First-principles data

Calculations on a 2D slab of monoclinic Sn$_2$PtS$_3$Se$_3$ (space group Cm) (1-layer) with r²SCAN+rVV10 (remark: doubtful) yield an electron affinity of 4.68 eV.
Calculations on a (110) film of SrS (about 8 Å thick, with Sn for the outermost Sr) with DFT-PBEsol yield an electron affinity of 4.27 eV.
When the (110) surface of ZnSe (F-43m) is measured, the electron affinity is 4.12 eV ((110) face, photoemission ionisation energy minus band gap). Calculations on the (110) surface of zinc-blende ZnSe (space group F-43m) (6.0 Å film) with HSE06@PBE yield an electron affinity of 3.44 eV.
Calculations on a 2D slab of 24H-CdI$_2$ (space group P3m1) (3L) with PBE+D3(BJ) yield an electron affinity of 3.95 eV.
Calculations on a (001) slab of cristobalite-type GeO$_2$ (space group P4$_1$2$_1$2) (film thickness 5.5 Å) with DFT-PBE yield an electron affinity of 5.99 eV.
With DFT-PBE, we obtain for a (001) slab of monoclinic NaSb (space group P2$_1$/c) (film thickness 16.7 Å) an electron affinity of 2.78 eV.
As measured, the (110) surface of ZnS (F-43m) has an electron affinity of 3.8 eV ((110) face, photoemission ionisation energy minus band gap). Calculations on the (110) surface of zinc-blende ZnS (space group F-43m) (17.0 Å film) with PBEsol+D3(BJ) yield an electron affinity of 3.78 eV.
In experiments on GaP (cubic, F-43m), the electron affinity is 4 eV. Calculations on a (10-10) slab of wurtzite GaP (film thickness 6.7 Å) with PBE+D3(BJ) yield an electron affinity of 3.68 eV.
With revPBE+D3(BJ), we obtain for a sheet of AgCuI2 (space group P21/m) (1 layer) an electron affinity of 2.78 eV.
With DFT-PBE, we obtain for a (010) slab of monoclinic HfTiO$_4$ (space group Pc) (film thickness 15.0 Å) an electron affinity of 4.34 eV.
When GeSe (Pnma) is measured, the electron affinity is 4.27 eV (ionisation energy less the band gap). With vdW-DF-cx, we obtain for a 2D slab of α-GeSe (4L) an electron affinity of 3.82 eV.
With DFT-r2SCAN, we obtain for the (100) surface of HfSiO4 (space group P-421m) (6.7 Å film) an electron affinity of 4.12 eV.
With rev-vdW-DF2, we obtain for a (11-20) slab of trigonal LaYO$_3$ (space group P3m1) (film thickness 3.8 Å) an electron affinity of 1.89 eV.
Calculations on a (100) slab of orthorhombic MgZn$_2$O$_3$ (space group Cmc2$_1$) (film thickness 14.6 Å) with DFT-PBEsol yield an electron affinity of 4.69 eV.
Measurements on PbTe (Fm-3m) find an electron affinity of 4.6 eV (photoemission). Calculations on a (001) slab of rock-salt PbTe (space group Fm-3m) (film thickness 6.6 Å) with DFT-PBEsol yield an electron affinity of 3.16 eV.
Calculations on a (11-20) slab of rhombohedral Li$_2$TaSbO$_6$ (space group R-3) (film thickness 5.2 Å) with PW91 yield an electron affinity of 4.19 eV.